Al₃N₂As (Cmc2₁), +2.25% biaxial strain in the (001) plane by PBEsol → mean electron mass 0.32 m_e
Bi₃SbTe₆ (R3̄m), R-3m order with 17% unlike pairs by rev-vdW-DF2 → energy relative to the R3m order -0.052 meV/atom
ScPt2Ga (P4/mmm) by PBEsol → energy of formation -0.9 eV/atom
Pd₂Au₈InSn (P1̄), -1.5% biaxial strain in the (001) plane by r2SCAN → longest distance from Sn to its first shell of neighbours 3.080 Å, strain normal to the (001) plane 2.430 %
Ag6AsPO8 (R3), -3% biaxial strain in the (10-10) plane by LC-ωPBE (remark: doubtful: the cells may differ in a second way, such as a distortion that only some of them made, so their differences needn't come from the stated change) → calculated band gap 7.1 eV
C6H3Cl3 (C2/c), -0.8% biaxial strain in the (001) plane by PBEsol+D3(BJ) → mean electron mass 5.32 m_e
AlGaSSe₂ (P1) by optB88-vdW (remark: doubtful: it includes the strain energy of another functional's geometry) → energy relative to the Pmm2 order 1.027 meV/atom
Li2TlGaSe4 (I-42m) by PET-MAD-S 1.6 (machine-learned potential) → energy of formation -0.9 eV/atom
Ga₂ScB₃N₆ (P6̄2m) by HSE06+D3 → volume 14 Å³/atom
SrLaInO4 (I4mm) by WC → energy of formation -2.6 eV/atom
HfPtS₄ (P1), at 1.5 GPa by TASK → mean electron mass 0.79 m_e
Ti₃Co₂NiSi₃ (Amm2) by r2SCAN → density of states within about 0.2 eV of the Fermi level 0.644 states/eV per atom
Fe₆GaTl (P4/mmm), +1.5% biaxial strain in the (001) plane, other dimensions held by CHGNet 0.3.0 (machine-learned potential) (remark: doubtful: it relaxed to a cell whose proportions differ from the given one's by over 8%) → energy relative to the unstrained cell 4.795 meV/atom, mean in-plane stress, positive in tension 3.542 GPa
LaAuZnSb₂ (P3m1) by r2SCAN → energy of formation -0.7 eV/atom
NiSi (C2) by r2SCAN → density of states within about 0.4 eV of the Fermi level 0.366 states/eV per atom, energy relative to the Pmmn order 184.8 meV/atom
Y₂Cu₂Ga (Cmmm) by BLYP → density of states within about 0.2 eV of the Fermi level 0.710 states/eV per atom
Hf₃Co₄Al (R3̄m) by r2SCAN → density 11.20 g/cm³, mean distance to the nearest neighbour 2.637 Å, lattice constant a 4.362 Å, lattice constant c 21.54 Å, mean distance from the Co site to its first shell of neighbours 2.792 Å
CaF2-type NiSi₂ by PBEsol → volume 13 Å³/atom; vs experiment: volume 13.17 Å³/atom (diffraction)
ordered Zr₀.₇₅Ti₀.₂₅Se₂ (Imm2) by N12 (remark: doubtful: it includes the strain energy of another functional's geometry) → energy of formation -1.0 eV/atom
Ag2SnSe2Te (Cmc21), at 1 GPa by MACE-MPA-0 (machine-learned potential) → volume 30 Å³/atom
PdFeCoNi (Pmmm), at 3 GPa by PBEsol (remark: doubtful: the run may have ended in a false, metastable or unconverged electronic or spin state) → net moment 0.4 μB/atom; vs experiment: Fe0.25Co0.25Ni0.25Pd0.25 (alloy, Fm-3m) at ambient pressure: saturation moment per atom 1.478 μB (magnetization isotherm at 50 K)
CaAu₄Hg₂ (I4/mmm) by PET-OMAD-S (machine-learned potential) → lowest optical phonon at the zone centre (negative if imaginary) 29.15 cm⁻¹
Sc4BiS3 (I4/mmm), +1% uniaxial strain along [110] by LDA → density of states within about 0.2 eV of the Fermi level 0.500 states/eV per atom
MnPt₇ (I4/mmm), on the lattice of TiPt7 by v2-sregTM → density of states within about 0.2 eV of the Fermi level 1.029 states/eV per atom, spin polarisation near the Fermi level 20.04 %, largest spin moment on one atom 3.839 μB
ordered Mg₀.₅Hg₀.₅S₀.₈₇₅Se₀.₁₂₅ (P3m1) by GLLB-SC → mean electron mass 0.16 m_e
Co₆SiSb (P4/mmm), -0.75% uniaxial strain along [001] by PBEsol → net moment 0.2 μB/atom
BaGa2Te4 (Cccm) by PET-OMat-S (machine-learned potential) → shear modulus (Hill average) 11.01 GPa, Young's modulus (Hill average) 27.44 GPa, Poisson's ratio (Hill average) 0.246, longitudinal speed of sound in a polycrystal 2.540 km/s, transverse speed of sound in a polycrystal 1.475 km/s, elastic Debye temperature 146.4 K
Mn₅Fe (Cm), +1.6% biaxial strain in the (100) plane by r2SCAN (remark: doubtful) → density of states within about 0.2 eV of the Fermi level 1.213 states/eV per atom, mean in-plane stress, positive in tension 7.862 GPa
NaKSe (Cmme) by PBEsol → mean electron mass 0.24 m_e
HfAu₄ (I4/mmm) by PBEsol+SOC → volume 18 Å³/atom
BiTe (Fm3̄m) by HSE06 → density of states within about 0.2 eV of the Fermi level 0.743 states/eV per atom, mean Fermi velocity 12.97 10⁵ m/s
HfRhIn₅ (P4/mmm) by vdW-DF-cx → density of states within about 0.2 eV of the Fermi level 0.414 states/eV per atom